{"formula": "cubic strontium fluoride", "xc": "r2SCAN+rVV10", "effective isotropic shear modulus μ [GPa]": 36.1, "isotropic Young's modulus [GPa]": 93.8, "isotropic transverse contraction ratio": 0.298, "single-crystal elastic constant C11 [GPa]": 131, "single-crystal elastic constant C12 [GPa]": 50.8, "single-crystal elastic constant C13 [GPa]": 50.8, "measured": "shear modulus = 35 GPa (cubic, 293 K, polycrystal average from single-crystal data), Young's modulus = 90 GPa (cubic, polycrystal, 293 K, isotropic average from single-crystal data), Poisson's ratio = 0.29 (cubic, polycrystal, 293 K), C11 = 124 GPa, C12 = 43 GPa (single crystal)"}
{"formula": "KTP-type rubidium titanyl phosphate", "xc": "HSEsol", "single-crystal elastic constant C33 [GPa]": 181, "single-crystal elastic constant C44 [GPa]": 60.4, "single-crystal elastic constant C66 [GPa]": 49.8}
{"formula": "orthorhombic Fe4O5", "sg": "Cmcm", "xc": "HSE06+D3", "remark": "D3 may have made this false", "E_form [eV/atom]": -1.6}
{"formula": "tetragonal pentaniobium trisilicide (Nb5Si3)", "sg": "I4/mcm", "xc": "BEEF-vdW, with its ensemble's spread", "E_form [eV/atom]": -0.7, "measured": "formation enthalpy = -116 kcal/mol, or -0.6288 eV/atom (298 K)"}
{"formula": "cubic magnesium silicide", "xc": "BEEF-vdW", "lattice parameter a [Å]": 6.367, "measured": "a = 6.35 Å (β (antifluorite), precipitate in Al alloy matrix)"}
{"formula": "T′-Nd2CuO4", "sg": "I4/mmm", "case": "on the r2SCAN+U structure", "xc": "r2SCAN+U with independent particles and r2SCAN+U's gap, where absorption reaches 1 per μm", "remark": "by direct transitions alone, 0.87 eV above the indirect gap; 4f levels left out", "calculated Eg (optical) [eV]": 1.72}
{"formula": "orthorhombic antimony trisulfide", "xc": "LDA", "remark": "the highest of several in any direction", "longitudinal optical phonon frequency at the Γ point [1/cm]": 323}
{"formula": "tetragonal AlInP2", "sg": "I-42d", "xc": "HSE06", "E_form [eV/atom]": -0.5}
{"formula": "L12 Cu3Pd", "sg": "Pm-3m", "xc": "PBE", "lattice parameter a [Å]": 3.721, "measured": "a = 3.662 Å (α', ordered Cu3Au type)"}
{"formula": "xenotime ytterbium phosphate", "xc": "HSE06", "calculated minimum vertical gap between the valence and conduction bands [eV]": 4.63}
{"formula": "beta-RuP4", "sg": "P-1", "xc": "HSE06", "calculated minimum vertical gap between the valence and conduction bands [eV]": 2.18, "measured": "band gap = 0.64 eV (h, triclinic, powder, 400 to 550 K, thermal gap, twice the resistivity activation energy, resistivity vs temperature)"}
{"formula": "powellite (calcium molybdate)", "xc": "r2SCAN+rVV10", "E_form [eV/atom]": -2.8, "measured": "formation enthalpy = -1546 kJ/mol (298 K, Kubaschewski's thermochemical tables)"}
{"formula": "CdI2-type cobalt(II) bromide", "xc": "PBE0", "electronic part of the relative permittivity (εel)": 3.44}
{"formula": "cubic BLi2Pd3", "sg": "P4332", "xc": "PBEsol", "cell volume per atom [Å³ per atom]": 13, "measured": "volume = 12.83 Å³/atom (diffraction)"}
{"formula": "NaCrSi2O6", "sg": "C2/c", "xc": "r2SCAN+U", "cell volume per atom [Å³ per atom]": 11, "measured": "volume = 10.46 Å³/atom (diffraction)"}
{"formula": "hexagonal BaSn5", "sg": "P6/mmm", "xc": "HSE06", "lattice parameter a [Å]": 5.344, "cell length c [Å]": 7.240, "measured": "a = 5.37, c = 7.097 Å (hexagonal, single crystal, 300 K, single-crystal X-ray diffraction)"}
{"formula": "B1 lead selenide", "xc": "revPBE", "highest phonon frequency as q → 0 including the nonanalytic term [1/cm]": 132, "longitudinal optical phonon frequency at the Γ point [1/cm]": 132, "measured": "zone-centre LO phonon = 133 cm⁻¹ (NaCl type, 300 K)"}
{"formula": "orthorhombic cerium tritelluride (CeTe3)", "sg": "Cmcm", "xc": "r2SCAN", "cell volume per atom [Å³ per atom]": 33, "measured": "CeTe3 (Ama2): volume = 31.13 Å³/atom (diffraction)"}
{"formula": "trigonal Bi2Cl3Cs3I6", "sg": "P-3m1", "xc": "r2SCANh", "calculated minimum vertical gap between the valence and conduction bands [eV]": 2.91, "measured": "band gap = 2.07 eV"}
{"formula": "monoclinic Cu2GeS3", "sg": "Cc", "xc": "r2SCAN+rVV10", "single-crystal elastic constant C33 [GPa]": 147, "single-crystal elastic constant C44 [GPa]": 30.5, "single-crystal elastic constant C66 [GPa]": 42.4}
{"formula": "D03 trimanganese silicide", "xc": "revTPSS", "lattice parameter a [Å]": 5.590, "measured": "a = 5.72 Å (D0_3)"}
{"formula": "sinoite (disilicon dinitride oxide)", "xc": "r2SCAN0", "lattice parameter a [Å]": 8.845, "lattice constant b [Å]": 5.478, "cell length c [Å]": 4.836, "measured": "a = 8.871, b = 5.491, c = 4.85 Å (diffraction, on the paper's own axes)"}
{"formula": "β-GaS", "sg": "P63/mmc", "xc": "HSE06", "calculated minimum vertical gap between the valence and conduction bands [eV]": 3.10, "measured": "smallest direct gap = 2.8 eV (298 K, approximate one-photon absorption edge)"}
{"formula": "monoclinic nickel diphosphide", "xc": "BLYP", "lattice parameter a [Å]": 6.815, "lattice constant b [Å]": 5.667, "cell length c [Å]": 5.707, "lattice angle β [deg]": 118.66, "measured": "a = 6.374, b = 5.616, c = 5.629 Å (single crystal, 100 K, single-crystal X-ray diffraction, on the paper's own axes)"}
{"formula": "monoclinic Bi2Cl8Hg3S2", "sg": "C2/m", "xc": "vdW-DF2", "lattice parameter a [Å]": 13.547, "lattice constant b [Å]": 7.680, "cell length c [Å]": 9.634, "lattice angle β [deg]": 117.00, "measured": "a = 12.938, b = 7.383, c = 9.261 Å (on the paper's own axes)"}
{"formula": "orthorhombic palladium disulfide", "sg": "Pbca", "xc": "vdW-DF3-opt2", "E_form [eV/atom]": -0.3, "measured": "formation enthalpy = -81 kJ/mol (298 K, thermochemical tables)"}
{"formula": "α-quartz-type gallium arsenate", "sg": "P3121", "xc": "LDA", "single-crystal elastic constant C33 [GPa]": 102, "single-crystal elastic constant C44 [GPa]": 24.3, "single-crystal elastic constant C66 [GPa]": 13.3, "measured": "C33 = 103.5 GPa (single crystal, Brillouin spectroscopy), C44 = 30.7 GPa (single crystal, Brillouin spectroscopy), C66 = 19.12 GPa (single crystal, Brillouin spectroscopy)"}
{"formula": "MnIrSn", "sg": "F-43m", "xc": "rev-vdW-DF2", "E_form [eV/atom]": -0.1}
{"formula": "Li2In2GeS6", "sg": "Cc", "case": "on the r2SCAN structure", "xc": "DD-RSH-CAM with spin-orbit coupling", "calculated Eg [eV]": 3.9, "measured": "band gap = 3.45 eV"}
{"formula": "rock-salt LaSb", "sg": "Fm-3m", "xc": "B3LYP", "calculated minimum vertical gap between the valence and conduction bands [eV]": 1.06}
{"formula": "cubic lithium oxide (Li2O)", "sg": "Fm-3m", "xc": "rVV10", "lattice parameter a [Å]": 4.615, "measured": "a = 4.62 Å (fluorite, X-ray diffraction)"}
{"formula": "cubic LuPd3", "sg": "Pm-3m", "xc": "PET-OMATPES (a learned potential that was trained on r2SCAN), at its own relaxed structure and not DFT's", "cell volume per atom [Å³ per atom]": 17, "measured": "volume = 16.43 Å³/atom (diffraction)"}